Simulation summary

PET-OMAD-S (machine-learned potential) run on Na4IrO4 (I4/m), at 5 gigapascals (remark: without LO-TO splitting) finished: highest zone-center phonon frequency = 720 cm-1
MACE-MPA-0 (machine-learned potential) run on hexagonal close-packed Na (remark: without LO-TO splitting) finished: highest zone-center phonon frequency = 121 cm-1
PET-OMAD-S (machine-learned potential) run on CsRbSiBrI5 (Imm2) (remark: without LO-TO splitting) finished: highest zone-center phonon frequency = 308 cm-1
DFT-r2SCAN run on ε-FeSi, at 8 gigapascals (remark: without LO-TO splitting) finished: highest zone-center phonon frequency = 511 cm-1; vs experimental value: FeSi (cubic, P213) at ambient pressure: highest zone-centre phonon = 466 cm⁻¹ (single crystal, 20 K, infrared reflectivity with Kramers-Kronig analysis)
DFT-PBEsol run on TiSiN2O (Cc), [001] axis strained uniaxially by +0.5% (remark: without LO-TO splitting) finished: highest zone-center phonon frequency = 947 cm-1
SevenNet-0 (machine-learned potential) run on AgBiO2 (R-3m) (remark: without LO-TO splitting) finished: highest zone-center phonon frequency = 392 cm-1
PET-OMat-S (machine-learned potential) run on B2 PtMn (Pm-3m), at 10 GPa (remark: without LO-TO splitting) finished: highest zone-center phonon frequency = 225 cm-1
PW91 run on TiO2 (P3221), +0.8% biaxial strain in the (0001) plane (remark: without LO-TO splitting) finished: highest zone-center phonon frequency = 962 cm-1; vs experimental value: unstrained TiO2 (rutile, P42/mnm): highest zone-centre phonon = 826 cm⁻¹ (Raman-active B2g mode)
DFT-r2SCAN run on B2 ScIr (Pm-3m) (remark: without LO-TO splitting) finished: highest zone-center phonon frequency = 214 cm-1
PET-OMat-S (machine-learned potential) run on WNbSi2 (R-3m) (remark: without LO-TO splitting) finished: highest zone-center phonon frequency = 386 cm-1
MACE-MPA-0 (machine-learned potential) run on ordered Zr0.25Ti0.75O2 (P2), at 5 gigapascals (remark: without LO-TO splitting) finished: highest zone-center phonon frequency = 798 cm-1
MACE-MPA-0 (machine-learned potential) run on In3GaP4 (Cm), on the lattice of In3GaAs4 (remark: without LO-TO splitting) finished: highest zone-center phonon frequency = 295 cm-1
DFT-PBEsol run on ZnSiO3 (R32) (remark: without LO-TO splitting) finished: highest zone-center phonon frequency = 795 cm-1
SevenNet-l3i5 (machine-learned potential) run on Sr3MgNb2O9 (P-3m1) (remark: without LO-TO splitting) finished: highest zone-center phonon frequency = 811 cm-1
DFT-r2SCAN run on ScTlSe2 (R-3m), [0001] axis strained uniaxially by -2.4% (remark: without LO-TO splitting) finished: highest zone-center phonon frequency = 264 cm-1
DFT-PBE run on KMgF3 fluoroperovskite, -1% biaxial strain parallel to (110) (remark: without LO-TO splitting) finished: highest zone-center phonon frequency = 461 cm-1; vs experimental value: unstrained KMgF3 (Pm-3m): highest zone-centre phonon = 456.7 cm⁻¹ (single crystal, infrared reflectivity at room temperature)